{"formula": "monoclinic Zn4SiGe3O12", "sg": "No. 8", "xc": "MACE-MPA-0 (machine-learned potential)", "remark": "doubtful: it relaxed to a cell whose proportions differ from the given one's by over 8%", "atomic volume [Å3/atom]": 14.5}
{"formula": "monoclinic CdZnS2", "sg": "No. 8", "xc": "HSE", "atomic volume [Å3/atom]": 22.6}
{"formula": "monoclinic Zn5CdS5Se", "sg": "No. 3", "xc": "r²SCAN", "atomic volume [Å3/atom]": 21.0}
{"formula": "CdZn2O3", "sg": "Cmc21", "xc": "GGA-PBEsol", "atomic volume [Å3/atom]": 13.1}
{"formula": "NpIrSn", "sg": "P-62m", "xc": "GGA-PBEsol", "atomic volume [Å3/atom]": 20.4}
{"formula": "rhombohedral NiCuAl2", "sg": "No. 160", "xc": "r2SCAN+rVV10", "atomic volume [Å3/atom]": 13.0}
{"formula": "tetragonal Ti2PtSi2", "sg": "No. 127", "xc": "HSE12s", "atomic volume [Å3/atom]": 14.4}
{"formula": "monoclinic Y2ScAlN4", "sg": "No. 12", "xc": "PET-MAD-S 1.6+D3(BJ) (machine-learned potential)", "atomic volume [Å3/atom]": 12.1}
{"formula": "monoclinic BaScCuSe3", "sg": "No. 11", "xc": "HSE", "atomic volume [Å3/atom]": 25.1}
{"formula": "orthorhombic Sc8MnFeCu6", "sg": "No. 69", "xc": "r²SCAN", "atomic volume [Å3/atom]": 17.2}
{"formula": "NdCuAl3", "sg": "I4mm", "xc": "GGA-PBEsol", "atomic volume [Å3/atom]": 18.5}
{"formula": "hexagonal TiNb2N3", "sg": "No. 187", "xc": "GGA-PBEsol", "atomic volume [Å3/atom]": 10.3}
{"formula": "Co4PtNi2", "sg": "Cm", "xc": "PET-OMat-S (machine-learned potential)", "atomic volume [Å3/atom]": 11.8}
{"formula": "Hf4NbVGe4", "sg": "P4/m", "xc": "mBEEF", "atomic volume [Å3/atom]": 17.2}
{"formula": "ZnGa2Se4", "sg": "Fd-3m", "xc": "r²SCAN", "atomic volume [Å3/atom]": 21.8}
{"formula": "monoclinic AuSnSbTe3", "sg": "No. 11", "xc": "PET-OMat-S (machine-learned potential)", "atomic volume [Å3/atom]": 31.7}
{"formula": "orthorhombic CaAg2Ga", "sg": "No. 62", "xc": "MACE-MPA-0 (machine-learned potential)", "atomic volume [Å3/atom]": 21.5}
{"formula": "orthorhombic Ba5ZnCd5", "sg": "No. 38", "xc": "r²SCAN", "atomic volume [Å3/atom]": 35.5}
{"formula": "monoclinic Hf7Ti5N16", "sg": "No. 6", "xc": "HSE", "atomic volume [Å3/atom]": 11.2}
{"formula": "triclinic ZnCdMnNbO6", "sg": "No. 1", "xc": "MACE-MPA-0 (machine-learned potential)", "atomic volume [Å3/atom]": 11.9}
{"formula": "orthorhombic CrZn3Ir5", "sg": "No. 44", "xc": "GGA-PBEsol", "atomic volume [Å3/atom]": 13.5}
{"formula": "tetragonal TaNO", "sg": "No. 109", "xc": "GGA-PBEsol", "atomic volume [Å3/atom]": 13.0, "experimental value": "TaNO (P21/c): volume = 10.76 Å³/atom (diffraction)"}
{"formula": "orthorhombic Ca4H2F2Br3Cl", "sg": "No. 42", "xc": "rVV10", "atomic volume [Å3/atom]": 19.3}
{"formula": "orthorhombic WSTe", "sg": "No. 38", "xc": "PET-MAD-S 1.6+D3(BJ) (machine-learned potential)", "atomic volume [Å3/atom]": 21.2}